Simulation summary

Crystal	Symmetry	System	lab value	Functional	Remark	ω_max(Γ) [cm⁻¹]
BeHgCdTe3	Imm2	-	-	SevenNet-0 (machine-learned potential)	without LO-TO splitting	425
BaLa2O4	Fd-3m	-	-	PBEsol	without LO-TO splitting	482
AcLaTl2Se2S2	P2/m	strained +0.75% in shear between [010] and [100]	-	r2SCAN	without LO-TO splitting	226
Ti3Mo2WB6	C2	-	-	MACE-MPA-0 (machine-learned potential)	without LO-TO splitting	692
Ga2PSb	R3m	(0001) biaxial strain, ε = -2.4%	-	MACE-MPA-0 (machine-learned potential)	without LO-TO splitting	359
Cd2Ag3	Immm	-3% uniaxial strain along [001]	-	r2SCAN	without LO-TO splitting	139
MgCdS2	P3m1	uniaxial ε_[1-100] = -3%, ε⊥ = 0	-	CHGNet 0.3.0+D3(BJ) (machine-learned potential)	without LO-TO splitting	300
ZrFe4Au	F-43m	(001) biaxial strain, ε = -0.5%	-	EAM (force field)	without LO-TO splitting	419
Sr4SbTe2Cl	I4/mmm	(100) biaxial strain, ε = -2.4%	-	r2SCAN	without LO-TO splitting	159
Mg2Zn4S5Se	P3m1	-	-	r2SCAN	without LO-TO splitting	413
hexagonal nickel monosulfide	-	-	NiS (R3m): highest zone-centre phonon 370 cm⁻¹ (Raman)	HSEsol	without LO-TO splitting	295
InCl2Br	C2/m	+3% shear strain between [010] and [001]	-	rVV10	without LO-TO splitting	264
InSbO3	R3m	-	-	SevenNet-0 (machine-learned potential)	without LO-TO splitting	637
KLaO2	P63/mmc	-	-	optPBE-vdW	without LO-TO splitting	430
Al4P3As	P-4m2	+0.8% uniaxial deformation along [100]	-	r2SCAN	without LO-TO splitting	466
TaPt2Ni	I4/mmm	-	-	PBEsol	without LO-TO splitting	199